First-principles data

When RuCu2 [Fm-3m] is calculated with GGA-PBEsol, the magnetization M is 0.60 Bohr magnetons per atom.

We ran PBE+U on V3CrO4F4 [Ama2, orthorhombic] and found that its magnetization M is 0.75 Bohr magnetons per atom.

We ran GGA-PBE on Fe2CoNi [P2/m, monoclinic] (ε_biax = -2.4% in the (100) plane, all other strains zero) and found that its magnetization M is 1.88 Bohr magnetons per atom.

We ran r²SCAN on Ni3Fe4 [C2/m, monoclinic] and found that its magnetization M is 1.94 Bohr magnetons per atom.

When gadolinium dodecaboride [Fm-3m, cubic] (uniaxial strain ε = +2% along [110]) is calculated with GGA-PBEsol, the magnetization M is 0.53 Bohr magnetons per atom.

When Eu2Cd2As3 [C2/m, monoclinic] is calculated with PBE+U, the magnetization M is 2.00 Bohr magnetons per atom.

When WVO4 [Cmmm] (+1% uniaxial strain along [010], other dimensions held) is calculated with GGA-PBE, the magnetization M is 0.36 Bohr magnetons per atom.

When Y2CrMnO6 [P-6m2, hexagonal] (ε_biax = +2.4% in the (10-10) plane, all other strains zero) is calculated with GGA-PBE, the magnetization M is 0.70 Bohr magnetons per atom.

When GdHgTl [P63/mmc, hexagonal] is calculated with GGA-PBEsol, the magnetization M is 2.58 Bohr magnetons per atom.

We ran GGA-PBEsol on Fe3CoPd4Ni4 [Pmm2, orthorhombic] (+0.8% biaxial strain parallel to (001)) and found that its magnetization M is 1.20 Bohr magnetons per atom.

We ran PBE+U on SnFe2F6 [P42/mnm] and found that its magnetization M is 0.00 Bohr magnetons per atom.

When PdNi3 [Fm-3m, cubic] is calculated with SCAN, the magnetization M is 0.60 Bohr magnetons per atom. In experiments on Ni0.75Pd0.25 (alloy, Fm-3m), the saturation moment per atom is 0.59 μB.

When CaCu5-type YCo5 (-1.5% biaxial strain parallel to (0001)) is calculated with r²SCAN, the magnetization M is 1.30 Bohr magnetons per atom. In the lab, unstrained YCo5 (P6/mmm) shows a saturation moment per atom of 1.283 μB (powder, 4.24 K, magnetization in fields up to 70 kOe).

When CaFeF4 [I4/mcm] (+1.2% biaxial strain in the (001) plane) is calculated with GGA-PBEsol, the magnetization M is 0.67 Bohr magnetons per atom.

We ran r²SCAN on FeLa2BiO6 [R-3] (-1.6% uniaxial strain along [1-100]) and found that its magnetization M is 0.50 Bohr magnetons per atom.

We ran GGA-PBE on a 2D slab of VSeTe (+3% uniaxial strain along the shortest lattice vector) and found that its magnetization M is 0.33 Bohr magnetons per atom.